First-principles data

According to LDA, TaWTiRu (space group F-43m) (on the lattice of TaWMoRu) has a density of states within about 0.2 eV of the Fermi level of 0.557 states/eV per atom and a mean Fermi velocity of 4.668 10⁵ m/s.
According to r²SCAN, Heusler ScNi2Al has a density of states within about 0.2 eV of the Fermi level of 0.547 states/eV per atom and a mean Fermi velocity of 5.172 10⁵ m/s.
According to LDA, α-zirconium has a volume of 21.8 Å³/atom. In experiments on it, the volume is 23.28 Å³/atom (diffraction).
At the GGA-PBEsol level, LiAlSi (space group F-43m) (-1% biaxial strain in the (110) plane) shows an energy relative to the unstrained cell of 1.669 meV/atom and a mean in-plane stress, positive in tension of -1.607 GPa.
According to GGA-PBEsol, ordered Mg0.5Cd0.5Te (space group P-4m2) has a calculated smallest direct gap of 1.424 eV.
At the PET-OMAD-S (machine-learned potential) level, MgAgAs-type ScAuSn shows a shear modulus (Hill average) of 43.73 GPa, a Young's modulus (Hill average) of 113.6 GPa, an elastic constant C11 of 135.2 GPa, an elastic constant C12 of 73.78 GPa, an elastic constant C44 of 55.38 GPa and a Poisson's ratio (Hill average) of 0.299.
At the WC level, ordered Sn0.5Ge0.5 (space group F-43m) ((001) biaxial strain, ε = -1.5%) shows a density of states within about 0.2 eV of the Fermi level of 0.045 states/eV per atom, an energy relative to the unstrained cell of 3.547 meV/atom and a mean in-plane stress, positive in tension of -1.330 GPa.
At the EAM (force field) level, γ-titanium monoaluminide (space group P4/mmm) ((001) biaxial strain, ε = +1.5%) shows a volume of 17.0 Å³/atom.
According to non-SCC DFTB (tight binding), cubic diamond (carbon) (under 15 GPa pressure) has a calculated band gap of 8.00 eV. When C (diamond, Fd-3m) at ambient pressure is measured, the band gap is 5.5 eV.
According to GGA-PBEsol, niobium subcarbide (space group P-3m1) has a density of states within about 0.2 eV of the Fermi level of 0.482 states/eV per atom, a mean Fermi velocity of 3.048 10⁵ m/s, a Drude plasma energy (mean over directions) of 3.241 eV, a Drude plasma energy (in the basal plane) of 3.188 eV, a resistivity times mean free path, ρλ (mean over directions) of 18.74 10⁻¹⁶ Ω m² and a resistivity times mean free path, ρλ (in the basal plane) of 19.02 10⁻¹⁶ Ω m².
At the mBJ level, wurtzite aluminium nitride (space group P63mc) (under 1.5 GPa pressure) shows a hole mass (harmonic mean over directions) of 0.752 m_e.
At the r²SCAN level, CsCl-type MgRh (space group Pm-3m) shows a Drude plasma energy (mean over directions) of 7.197 eV and a resistivity times mean free path, ρλ (mean over directions) of 7.720 10⁻¹⁶ Ω m².
According to GGA-PBEsol, KMgAs (space group P4/nmm) has a volume of 26.4 Å³/atom.
At the vdW-DF-C09 level, C2 Hf1 Si1 (space group P-4m2) ((001) plane strained biaxially by +1.5%, remaining dimensions unchanged) shows an energy relative to the unstrained cell of 6.976 meV/atom and a mean in-plane stress, positive in tension of 5.418 GPa.
At the GGA-PBEsol level, α-MoB2 (space group P6/mmm) shows a bulk modulus of 321 GPa. As measured, it has a bulk modulus of 317 GPa (powder, synchrotron XRD in a diamond anvil cell to 32.1 GPa).
At the PBE+D3(BJ) level, berndtite (tin(IV) sulfide) (space group P-3m1) shows a lattice constant a of 3.668 Å, a lattice constant c of 5.780 Å, a density of 4.508 g/cm³, a mean distance to the nearest neighbour of 2.582 Å, a shortest distance from Sn to its first shell of neighbours of 2.582 Å and a longest distance from Sn to its first shell of neighbours of 2.582 Å. In experiments on it, a = 3.649 Å (powder X-ray diffraction) and the density is 4.5 g/cm³ (288 to 298 K).